Simulation summary

Q: What does PW91 give for the Mo-Ag compound MoAg [Cmmm]?
A: The enthalpy of formation is 0.50 eV/atom.

Q: What does GGA-PBE give for Ta2InC (tantalum indium carbide) [P6_3/mmc]?
A: The enthalpy of formation is -0.41 eV/atom.

Task: estimate the optB88-vdW result for ordered Ba0.5Ca0.5HfO3 [P4mm] (P4mm order with 67% unlike pairs) (remark: doubtful: it includes the strain energy of another functional's geometry).
Answer: enthalpy of formation -3.67 eV/atom

Q: What does GGA-PBE give for Fe4O5 (iron oxide) [Cmcm] (remark: not the ground state)?
A: The enthalpy of formation is -1.01 eV/atom.

Task: estimate the GGA-PBEsol result for GeBiSbTe4 [I-4m2].
Answer: enthalpy of formation -0.02 eV/atom

Task: estimate the PET-OMAD-S (machine-learned potential) result for ordered Sc2Se1.5Te1.5 [Pm].
Answer: enthalpy of formation -1.39 eV/atom

Task: estimate the GGA-PBE result for Ag2TaNbO6 [C2].
Answer: enthalpy of formation -1.96 eV/atom

Q: What does PET-OMAD-S (machine-learned potential) give for the Ti-Mo-Al compound TiMoAl4 [Amm2]?
A: The enthalpy of formation is -0.30 eV/atom.

Task: estimate the r²SCAN result for the Nb-Re compound NbRe3 [Cmmm].
Answer: enthalpy of formation 0.05 eV/atom

Task: estimate the BLYP result for Mg5HgO6 (magnesium mercury oxide) [Cmmm] (remark: doubtful: it includes the strain energy of another functional's geometry).
Answer: enthalpy of formation -2.39 eV/atom

Q: What does PET-OMat-S (machine-learned potential) give for ordered SnS0.2Te0.8 [I4/mmm]?
A: The enthalpy of formation is -0.29 eV/atom.

In experiments on LaCrO3 (Pnma), the formation enthalpy is -1536 kJ/mol (298.15 K, from solid-state cell emf measured at 875-1175 K).
Task: estimate the AM05 result for LaCrO3 [Pnma] (remark: not the ground state; doubtful: it includes the strain energy of another functional's geometry).
Answer: enthalpy of formation -2.81 eV/atom